Calculated properties

compound	space group	system	method	calculated E$_{g}$ [eV]	expt.
(100)-oriented TaNbP$_{2}$ surface	Imm2, orthorhombic	5.0 Å film	PBEsol	0.00	-
MoCo$_{2}$B$_{4}$	-	film with its surfaces parallel to the (001) planes, about 12 Å thick, with Ru for the outermost Co	PBEsol	0.00	-
ScS	Immm, orthorhombic	-	AM05	0.00	ScS (Fm-3m): band gap 0 eV (metallic, no gap)
RbMg$_{2}$AsS	I$\bar{4}$m2, tetragonal	-	PBEsol	0.79	-
alpha-PbO	P4/nmm	-	PBE0@PBE	2.70	band gap 1.92 eV (α-PbO litharge, tetragonal)
HfVTe4	P2/m	-	HSEsol	0.00	-
(110)-oriented NaI surface	Fm$\bar{3}$m, cubic	6.8 Å film	HSE06	3.94	bulk NaI (rock salt, Fm-3m): band gap 5.9 eV (mostly low-temperature values)
(11$\bar{2}$0)-oriented AgCuAl$_{3}$ surface	P3m1, trigonal	8.5 Å film	PBE	0.00	-
(010)-oriented β-NaFeO2-type LiGaS$_{2}$ surface	-	3.9 Å film	PBE0@PBE	5.00	bulk LiGaS2 (Pna21): band gap 4.15 eV
(11$\bar{2}$0)-oriented Au$_{3}$AgIn surface	P3m1, trigonal	9.2 Å film	LDA	0.00	-
zinc-blende GaP	F-43m	(110) surface, 13.5 Å film	PBEsol	0.84	bulk GaP (zincblende, F-43m): band gap 2.3 eV (300 K)
(100)-oriented CrTaO$_{4}$ surface	Pmn2$_{1}$, orthorhombic	9.1 Å film	HSE06	2.79	bulk CrTaO4 (alloy, P42/mnm): band gap 2.82 eV (UV-vis diffuse reflectance)
(100)-oriented LiZrSiP surface	P4/nmm, tetragonal	3.5 Å film	PBE	0.38	-
(110)-oriented LuReNiAl surface	F$\bar{4}$3m, cubic	6.7 Å film	PBEsol	0.00	-
Fe2Co3Ni3	Pmmm	-	PBE	0.00	-
(11$\bar{2}$0)-oriented AlB2-type VB$_{2}$ surface	P6/mmm, hexagonal	6.0 Å film	PBEsol	0.00	bulk VB2 (P6/mmm): band gap 0 eV (a metal, no gap)
(11$\bar{2}$0)-oriented KYS$_{2}$ surface	R$\bar{3}$m, rhombohedral	6.1 Å film	SCAN	2.19	KYS2 (R-3m): band gap 4.01 eV (doped, band edge in photoluminescence excitation)
Ge3Sn	P-3m1	(10-10) surface, 3.6 Å film, hydrogen-capped	PBE+D3(BJ)	1.13	-
Ge$_{2}$Al$_{2}$Se$_{5}$	P$\bar{3}$m1, trigonal	ultrathin sheet, 2 layers	LDA	0.00	-
(11$\bar{2}$0)-oriented In$_{4}$AlAs$_{5}$ surface	R3m, rhombohedral	8.6 Å film	PBE	0.95	-
TiNbCu$_{4}$	Amm2, orthorhombic	-	WC	0.00	-
Sc2InGaN4	Pmm2	-	mBJ	2.43	-
delafossite AgInO$_{2}$	-	-	HSE06	1.63	optical gap 1.9 eV (optical onset)
rutile HfO$_{2}$	-	-	HSE06	5.63	HfO2 (phase not stated): band gap 5.8 eV